Simulation summary

NbHfP₂ (R3m, #160) was studied in DFT-r2SCAN (remark: doubtful: two programs disagree under PBEsol), where its cell length c equals 18.62 Å. AlOsMn (P4/nmm, #129) (-2% uniaxial strain along [100]) was studied in DFT-r2SCAN, where its cell length c equals 9.458 Å, its ρ equals 12.11 g cm⁻³, its average nearest-neighbor distance equals 2.493 Å, its distance from aluminum to the closest atom in its first coordination shell equals 2.484 Å, its largest Al–ligand distance in the first coordination shell equals 2.843 Å and its average lateral strain equals 0.684 %. Within DFT-r2SCAN, Cd₂OTe (Pnma, #62) (remark: doubtful) is found to have a cell length c of 14.19 Å. Within DFT-r2SCAN, K2NiF4-type VSr₂O₄ (+1.6% biaxial strain in the (100) plane) is found to have a cell length c of 12.91 Å, a ρ of 5.156 g cm⁻³, an average nearest-neighbor distance of 2.117 Å, a distance from strontium to the closest atom in its first coordination shell of 2.546 Å, a largest Sr–ligand distance in the first coordination shell of 2.699 Å and a strain perpendicular to the (100) plane of -0.991 %. In the lab, unstrained VSr2O4 (I4/mmm) shows a = 3.839, c = 12.548 Å (powder, 305 K, synchrotron XRD). In₂NAs (P3m1, #156) (+1.5% biaxial strain in the (10-10) plane) was studied in DFT-r2SCAN, where its cell length c equals 6.661 Å, its ρ equals 6.058 g cm⁻³, its average nearest-neighbor distance equals 2.303 Å, its distance from indium to the closest atom in its first coordination shell equals 2.180 Å, its largest In–ligand distance in the first coordination shell equals 2.332 Å and its strain perpendicular to the (101̄0) plane equals -1.375 %. MoSi2-type PdTi₂ (I4/mmm, #139) (-3% biaxial strain in the (100) plane) was studied in DFT-r2SCAN, where its cell length c equals 9.623 Å, its ρ equals 7.245 g cm⁻³, its average nearest-neighbor distance equals 2.706 Å, its distance from palladium to the closest atom in its first coordination shell equals 2.706 Å, its largest Pd–ligand distance in the first coordination shell equals 2.706 Å and its strain perpendicular to the (100) plane equals 3.064 %. In experiments on unstrained PdTi2 (C11b, I4/mmm), a = 3.09, c = 10.04 Å. Pd₃PtSr₂ (R3̄m, #166) (+1.6% biaxial strain in the (10-10) plane) was studied in DFT-r2SCAN, where its cell length c equals 13.77 Å, its ρ equals 9.331 g cm⁻³, its average nearest-neighbor distance equals 2.911 Å, its distance from strontium to the closest atom in its first coordination shell equals 3.198 Å, its largest Sr–ligand distance in the first coordination shell equals 3.451 Å and its strain perpendicular to the (101̄0) plane equals -1.459 %. MgB₂GeO₆ (R3̄, #148) (+3% biaxial strain in the (11-20) plane) was studied in DFT-r2SCAN, where its cell length c equals 14.84 Å, its ρ equals 3.910 g cm⁻³, its average nearest-neighbor distance equals 1.505 Å, its distance from boron to the closest atom in its first coordination shell equals 1.376 Å, its largest B–ligand distance in the first coordination shell equals 1.386 Å and its strain perpendicular to the (112̄0) plane equals -1.233 %. α-cristobalite SiO₂ (P4₁2₁2, #92) (-1% biaxial strain in the (100) plane) was studied in DFT-HSE06, where its cell length c equals 7.028 Å, its ρ equals 2.230 g cm⁻³, its average nearest-neighbor distance equals 1.609 Å, its distance from silicon to the closest atom in its first coordination shell equals 1.609 Å and its largest Si–ligand distance in the first coordination shell equals 1.610 Å. When unstrained SiO2 (P41212) is measured, a = 4.972, c = 6.922 Å (single crystal, 295 K, single-crystal X-ray diffraction). When unstrained SiO2 (cristobalite, P41212) is measured, the density is 2.3 g/cm³ (listed as specific gravity). GaCsF₄ (P4/mmm, #123) was studied in DFT-HSE06 (remark: doubtful: two programs disagree under PBEsol), where its cell length c equals 6.565 Å and its average nearest-neighbor distance equals 2.086 Å. rutile SnO₂ (-0.75% biaxial strain in the (100) plane) was studied in DFT-r2SCAN, where its cell length c equals 3.184 Å, its ρ equals 6.907 g cm⁻³, its average nearest-neighbor distance equals 2.062 Å, its distance from oxygen to the closest atom in its first coordination shell equals 2.062 Å, its largest O–ligand distance in the first coordination shell equals 2.063 Å and its strain perpendicular to the (100) plane equals 0.957 %. In the lab, unstrained SnO2 (P42/mnm) shows a = 4.72, c = 3.17 Å and a density of 7 g/cm³ (288 to 298 K). Al₂Ga₂BAs₅ (R3m, #160) (+0.5% biaxial strain in the (10-10) plane) was studied in DFT-r2SCAN, where its cell length c equals 48.20 Å, its ρ equals 4.533 g cm⁻³, its average nearest-neighbor distance equals 2.338 Å, its distance from arsenic to the closest atom in its first coordination shell equals 2.069 Å, its largest As–ligand distance in the first coordination shell equals 2.478 Å and its strain perpendicular to the (101̄0) plane equals -0.303 %.